C2H2N8O3Pb (C2/c): theory against experiment

Volume: calculated: r²SCAN+rVV10 10.44 Å³/atom | lab: 10.68 Å³/atom (293 K, diffraction)